Computed values

Q: What does MS2 give for tantalum(II) oxide (TaO) (No. 225) (with the lattice vectors of TaC)?
A: The density of states within about 0.2 eV of the Fermi energy is 0.625 states/eV per atom and the mean Fermi speed is 8.242 10⁵ m/s.

Task: estimate the AM05 result for HgKCsO₂ (No. 107).
Answer: formation enthalpy -1.11 eV/atom

As measured, unstrained FeNbO4 (monoclinic, ordered wolframite type, P2/c) has a highest zone-centre phonon of 818 cm⁻¹ (powder, Raman).
Task: estimate the Hartree-Fock result for iron orthoniobate (FeNbO₄) (No. 30) (with the lattice vectors of ScNbO₄) (remark: without LO-TO splitting).
Answer: ω_max(Γ) 881 1/cm

Q: What does HISS give for gadolinium orthovanadate (GdVO₄) (No. 125)?
A: The magnetization M is 1.17 μ_B/atom.

Task: estimate the HISS result for LuSbO₄ (No. 88) (remark: doubtful: the cell is unstable against strain in DFT).
Answer: Hill shear modulus 50.69 GPa, aggregate Young's modulus Y (VRH) 137.6 GPa, elastic constant C11 308.7 GPa, elastic constant C12 137.0 GPa, elastic constant C13 81.78 GPa and elastic constant C33 248.3 GPa

Task: estimate the r²SCAN result for CrGe₄ (No. 229).
Answer: density of states within about 0.2 eV of the Fermi energy 0.502 states/eV per atom, spin polarization P close to the Fermi level 32.04 % and maximum atom-resolved spin moment 2.311 μB

Task: estimate the GGA-PBEsol result for InTlThF₆ (No. 174).
Answer: me* 0.56 m₀

As measured, unstrained Pt3Mn (Pm-3m) has a volume of 14.83 Å³/atom (diffraction).
Q: What does SCAN give for L12 Pt₃Mn (biaxially strained by +1% in the (111) plane)?
A: The mean atomic volume is 14.6 Å³/atom.

Task: estimate the SOGGA result for Ga₃In₂P₄Sb (No. 160) (biaxially strained by -0.8% in the (0001) plane).
Answer: mean atomic volume 23.3 Å³/atom

Task: estimate the optB88-vdW result for CaCu2Ag2 (I4/mmm).
Answer: mean atomic volume 19.2 Å³/atom

Q: What does r²SCAN give for PtRbO₆Cl (No. 149) (uniaxial [0001] strain of +1%, laterally clamped)?
A: The minimum optical phonon frequency ω_min at the Γ point (imaginary modes negative) is 63.39 1/cm, the average high-frequency dielectric constant is 4.216, the directionally averaged long-wavelength refractive index is 2.053 and the optical anisotropy Δn (ne − no) is -0.673.

Q: What does PET-OMat-S (machine-learned potential) give for Cd₆S₂SeTe₃ (No. 156)?
A: The bulk modulus is 40 GPa.

Q: What does HSE give for PdTa (No. 123)?
A: The bulk modulus is 222 GPa.

Task: estimate the PET-MAD-S 1.6 (machine-learned potential) result for ZnAgCdPt (No. 99).
Answer: formation enthalpy -0.20 eV/atom

Q: What does PET-MAD-S 1.6 (machine-learned potential) give for B3PAsSb (P3m1) (at 8 GPa)?
A: The minimum optical phonon frequency ω_min at the Γ point (imaginary modes negative) is 99.63 1/cm, the orientation-averaged phonon thermal conductivity at 300 K is 241.9 W m-1 K-1, the in-plane (⊥ c) lattice thermal conductivity at 300 K is 299.8 W m-1 K-1, the κL along the c axis at 300 K is 125.9 W m-1 K-1 and the orientation-averaged phonon thermal conductivity at 300 K for isotopically pure material is 281.9 W m-1 K-1.

Task: estimate the BEEF-vdW result for Au₃Ta₂ (No. 129).
Answer: mean atomic volume 18.0 Å³/atom

Q: What does GGA-PBEsol give for W3Ti (P4/mmm)?
A: The mean atomic volume is 15.5 Å³/atom.

Task: estimate the MACE-MPA-0 (machine-learned potential) result for Ga₂AgAu₂Sc (No. 164).
Answer: Hill shear modulus 24.89 GPa, aggregate Young's modulus Y (VRH) 68.15 GPa, elastic constant C11 158.9 GPa, elastic constant C12 93.61 GPa, elastic constant C13 54.34 GPa and elastic constant C33 99.64 GPa

Task: estimate the GGA-PBEsol result for Ba₂TeCl₂ (No. 164).
Answer: Hill shear modulus 14.40 GPa, aggregate Young's modulus Y (VRH) 37.69 GPa, elastic constant C11 49.91 GPa, elastic constant C12 24.83 GPa and elastic constant C13 25.16 GPa

Q: What does AM05 give for Ag₂Ti (No. 191)?
A: The density of states within about 0.2 eV of the Fermi energy is 0.869 states/eV per atom and the mean Fermi speed is 3.707 10⁵ m/s.

Task: estimate the GGA-PBEsol result for Ga₂Ni₂YMg (No. 12).
Answer: mean atomic volume 16.3 Å³/atom

Task: estimate the HSE result for SnPt₂Rh (No. 123) (+1.2% strain applied along the [110] axis) (remark: without LO-TO splitting).
Answer: ω_max(Γ) 209 1/cm

Task: estimate the GGA-PBEsol result for lead titanium oxide (PbTiO₃) (No. 160) (with the lattice vectors of PbHfO₃).
Answer: calculated smallest direct gap 2.841 eV

Q: What does AM05 give for RuTi₃CN₃ (No. 25)?
A: The density of states within about 0.2 eV of the Fermi energy is 0.329 states/eV per atom.